1. Ta$_3$TiC$_4$ (Pmmm), uniaxially strained by +3% along [010], zero transverse strain: LDA computed band gap 0.00 eV
2. ScNbH$_2$ (Pmmm), (100) biaxial strain, ε = +2.4%: PBEsol computed band gap 0.00 eV
3. Mg$_2$Zn$_2$SeTe$_3$ (Fmm2), uniaxially strained by -1.5% along [100], zero transverse strain: HSE06@PBE computed band gap 2.30 eV
4. Ba$_2$ZnN$_2$ (I4/mmm): HSE06 computed band gap 1.16 eV
5. Li2BiSbO6 (P4/m): LDA computed band gap 0.00 eV
6. RuPtNi$_2$Ge$_4$ (Pm), (010) biaxial strain, ε = +1.5%: PBEsol computed band gap 0.00 eV
7. HfTiN (Cmmm), uniaxially strained by -1% along [010]: LDA computed band gap 0.00 eV
8. aluminium arsenide (AlAs), -3% equibiaxial strain in (001), other strain components zero: GW (G0W0 from LDA) computed band gap 1.78 eV [lab value: unstrained AlAs (zincblende, F-43m): band gap 2.15 eV (298 K)]
9. aluminium nitride (AlN): GW (G0W0 from PBE) computed band gap 5.66 eV [lab value: band gap 6.3 eV (direct)]
10. CrTiHfN$_3$ (P3m1), (0001) biaxial strain, ε = -1%: PBE computed band gap 0.00 eV
11. PdTaNbS$_6$, sheet, biaxial in-plane strain ε = +2%: optB86b-vdW computed band gap 0.00 eV
12. WMo$_3$Te$_8$ (Imm2), uniaxially strained by +0.75% along [001]: rVV10 computed band gap 0.70 eV
13. Cd$_4$HgZnS$_6$ (Cm), at 2 GPa: HSE06@PBE computed band gap 1.76 eV
14. Ta$_2$Ru$_3$Co$_3$ (Pmmm), +2.25% [010]/[100] shear strain: PBEsol computed band gap 0.00 eV
15. CsOs$_2$O$_6$ (Fd$\bar{3}$m), at 9 GPa: PBEsol computed band gap 0.00 eV [lab value: CsOs2O6 (β-pyrochlore, Fd-3m) at ambient pressure: band gap 0 eV (a metal, no gap)]
16. hexagonal perovskite rubidium nickel trichloride, (0001) biaxial strain, ε = -3%: HSE06 computed band gap 3.86 eV
17. KNaNiF4 (Fmm2), -0.5% biaxial strain in the (001) plane: PBE computed band gap 1.77 eV
18. OsTcO$_6$ (P4/mmm): RPBE computed band gap 0.00 eV
19. Mg$_4$ZnO$_5$ (I4/m): PBE computed band gap 3.12 eV
20. VHfZrNbO₈ (I4̄, no. 82), at p = 4.5 GPa: HSEsol computed band gap 2.45 eV
21. Ba$_2$LaNbO$_6$ (C2/m): HSE06@PBE computed band gap 4.97 eV
22. CaCd$_2$P$_2$ (P$\bar{3}$m1): GW (G0W0 from PBE) computed band gap 1.44 eV [lab value: band gap 1.58 eV (powder, photoluminescence)]
23. normal spinel magnesium aluminium oxide: r2SCAN computed band gap 6.13 eV
24. InGaAl2P4 (Cm): HSE06@PBE computed band gap 2.17 eV
25. GeSiN$_2$O (P2$_1$): r2SCAN0 computed band gap 6.27 eV
26. As4Se3S3, sheet, +1% uniaxial strain along a shortest lattice vector: GLLB-SC computed band gap 3.08 eV
27. strontium aluminum niobate (Sr$_2$AlNbO$_6$) (P4/mmm), at the lattice parameters of Sr$_2$FeNbO$_6$: LDA computed band gap 0.58 eV
28. NaNbF3 (Pm-3m), at 12 GPa: r2SCAN computed band gap 0.00 eV
29. AgBiNb$_2$O$_7$ (I$\bar{4}$m2), at 2.5 GPa: HSE06+D3(BJ)-ATM computed band gap 2.36 eV
30. CuInBi (I4mm): PBE computed band gap 0.00 eV
31. pyrophanite (manganese metatitanate): r2SCAN computed band gap 1.70 eV
32. rock salt silver monochloride: GW (G0W0 from PBE) computed band gap 2.37 eV [lab value: band gap 3.2 eV (indirect)]